Task: estimate the PET-OMat-S (machine-learned potential) result for orthorhombic In₂AlGaNSb₃ [Pmm2].
Answer: highest zone-centre vibration of the computed cell 456.2 cm⁻¹

Task: estimate the r2SCAN+rVV10 result for monoclinic Sc₄TiVPd₆ [C2/m] (remark: doubtful).
Answer: volume 16.9 Å³ per atom

Q: What does HLE16 give for Sr2AlBiO6 [I4/m] (remark: doubtful)?
A: The mean electronic relative permittivity is 4.761 and the long-wavelength refractive index (mean over directions) is 2.182.

Q: What does DFT-HSE06 give for monoclinic Ba₂Rh₂Si₃Ge₃ [C2]?
A: The calculated band gap is 0.00 eV.

Task: estimate the WC result for tetragonal CaIr₂SiGe [I4mm].
Answer: volume 17.2 Å³ per atom

Task: estimate the MACE-MPA-0 (machine-learned potential) result for monoclinic Mg₂Hf₂AsP₃ [Pm].
Answer: volume 19.1 Å³ per atom

Task: estimate the DFT (LDA) result for tetragonal Cs₂SnCl₂I₂ [I4/mmm] (remark: doubtful: it includes the strain energy of another functional's geometry).
Answer: formation energy -1.60 eV per atom

Task: estimate the DFT (LDA) result for rhombohedral Ca₂BiI [R3̄m].
Answer: calculated smallest direct gap 1.086 eV

Experiment gives unstrained MgGeO3 (R-3) a highest zone-centre phonon of 719 cm⁻¹ (powder, 293 K, Raman spectroscopy).
Task: estimate the rVV10 result for monoclinic MgGeO₃ (magnesium metagermanate) [P2₁/m] (+2.4% biaxial strain in the (001) plane) (remark: without LO-TO splitting).
Answer: highest zone-center phonon frequency 784 cm⁻¹

Q: What does DFT-r2SCAN give for tetragonal MgGeP₂ (magnesium germanium phosphide) [P4̄m2]?
A: The lowest optical phonon at the zone centre (negative if imaginary) is 107.9 cm⁻¹, the mean lattice thermal conductivity at 300 K is 30.98 W/(m K), the lattice thermal conductivity across the c axis at 300 K is 34.98 W/(m K), the lattice thermal conductivity along the c axis at 300 K is 22.99 W/(m K) and the mean lattice thermal conductivity at 300 K with a single isotope of each element is 33.14 W/(m K).

Task: estimate the DFT (LDA) result for trigonal Li₂BaCaSb₂ [P3̄m1] (remark: without LO-TO splitting).
Answer: highest zone-center phonon frequency 376 cm⁻¹

Q: What does MACE-MPA-0 (machine-learned potential) give for tetragonal HfCo₂Cu [P4/mmm] (remark: without LO-TO splitting)?
A: The highest zone-center phonon frequency is 222 cm⁻¹.

Task: estimate the DFT-HSE06 result for monoclinic InGa₃Al₂P₆ [Cm].
Answer: lowest optical phonon at the zone centre (negative if imaginary) 63.32 cm⁻¹

Q: What does DFT-PBEsol give for Mg2TaN3 [C2/c]?
A: The bulk modulus is 154 GPa.

Q: What does DFT-HSE06 give for tetragonal Cu₂InGaS₄ [I4̄] (remark: without LO-TO splitting)?
A: The highest zone-center phonon frequency is 343 cm⁻¹.

Q: What does PET-OMat-S+D3(BJ) (machine-learned potential) give for rhombohedral NaIrSe₂ [R3̄m]?
A: The shear modulus (Hill average) is 37.07 GPa, the Young's modulus (Hill average) is 94.11 GPa, the elastic constant C11 is 167.5 GPa, the elastic constant C12 is 52.79 GPa, the elastic constant C13 is 40.28 GPa and the elastic constant C33 is 70.27 GPa.

Task: estimate the PET-MAD-S 1.6 (machine-learned potential) result for hexagonal SrPdTe [P6̄m2].
Answer: bulk modulus 61 GPa

Q: What does DFT-r2SCAN give for trigonal SnGe₆Si [P3m1] (at 0.5 GPa)?
A: The lattice constant a is 4.055 Å, the lattice constant c is 13.32 Å, the density is 5.099 g/cm³, the mean distance to the nearest neighbour is 2.466 Å, the shortest distance from Sn to its first shell of neighbours is 2.557 Å and the longest distance from Sn to its first shell of neighbours is 2.604 Å.

Task: estimate the DFT-r2SCAN result for tetragonal GaAl₃Bi₄ [P4̄m2].
Answer: calculated band gap 0.00 eV

Q: What does TM give for tetragonal Cu₂AgVTe₄ [P4̄2m] (remark: doubtful: the cell and its end members may not have kept one structure)?
A: The energy of mixing from Cu3VTe4 and Ag3VTe4 in the P-43m structure is -6.331 meV/atom.

Task: estimate the DFT-PBEsol result for ZrGaTl2 [I4/mmm].
Answer: elastic constant C13 47.30 GPa, elastic constant C33 137.4 GPa, elastic constant C44 46.47 GPa, Poisson's ratio (Hill average) 0.271, longitudinal speed of sound in a polycrystal 3.617 km/s and transverse speed of sound in a polycrystal 2.027 km/s

Task: estimate the DFT-PBEsol result for monoclinic Ru₅PtAl₆ [C2/m] (remark: doubtful: it relaxed to a cell whose proportions differ from the given one's by over 8%).
Answer: formation energy -0.75 eV per atom

Q: What does WC give for monoclinic BaHfN₂O₈ [C2/m]?
A: The calculated smallest direct gap is 3.267 eV.

Measurements on LiZnAs (zincblende, F-43m) at ambient pressure find a density of 4.58 g/cm³. Measurements on LiZnAs (C1, F-43m) at ambient pressure find a = 5.94 Å.
Task: estimate the DFT-r2SCAN result for half-Heusler lithium zinc arsenide (at 4.5 GPa).
Answer: lattice constant a 5.779 Å, density 5.067 g/cm³, mean distance to the nearest neighbour 2.502 Å, shortest distance from Li to its first shell of neighbours 2.502 Å, longest distance from Li to its first shell of neighbours 2.502 Å and change in volume -6.294 %

Q: What does PET-OMat-S (machine-learned potential) give for monoclinic SnSi₃Ge₆ [Cm] (at 4 GPa)?
A: The lowest optical phonon at the zone centre (negative if imaginary) is 59.94 cm⁻¹.

Q: What does DFT-r2SCAN give for monoclinic PbN₃Cl [P2₁/m] (+1.6% uniaxial strain along [001])?
A: The lattice constant a is 5.409 Å, the lattice constant b is 4.210 Å, the lattice constant c is 7.720 Å, the density is 5.474 g/cm³, the mean distance to the nearest neighbour is 1.844 Å and the shortest distance from Cl to its first shell of neighbours is 2.959 Å.

Task: estimate the DFT-HSE06 result for orthorhombic PdInSb [Fmmm] (on the lattice of AgInSb).
Answer: calculated band gap 0.00 eV

As measured, CaF2 (Fm-3m) has a = 5.463 Å and a density of 3.179 g/cm³ (single crystal, 298 K).
Q: What does DFT-r2SCAN give for cubic calcium fluoride?
A: The lattice constant a is 5.439 Å, the density is 3.223 g/cm³, the mean distance to the nearest neighbour is 2.355 Å, the shortest distance from F to its first shell of neighbours is 2.355 Å and the longest distance from F to its first shell of neighbours is 2.355 Å.

Task: estimate the DFT-HSE06 result for RbKBr2F2 [Cmcm].
Answer: mean electron effective mass 1.12 electron masses

Task: estimate the optB88-vdW result for tetragonal CaWSe₄ [I4₁/a].
Answer: formation energy -0.79 eV per atom

Q: What does rev-vdW-DF2 give for monoclinic RbKAgAs [P2₁/m]?
A: The formation energy is -0.39 eV per atom.

Task: estimate the DFT-PBEsol result for orthorhombic CoRh₂Ni₃Zn₆ [Immm].
Answer: density of states within about 0.4 eV of the Fermi level 0.579 states/eV per atom, shear modulus (Hill average) 72.47 GPa, Young's modulus (Hill average) 192.2 GPa, highest zone-centre vibration of the computed cell 271.8 cm⁻¹, energy of mixing from RhNiZn2 and CoNiZn2 in the Fm-3m structure 3.364 meV/atom and Poisson's ratio (Hill average) 0.326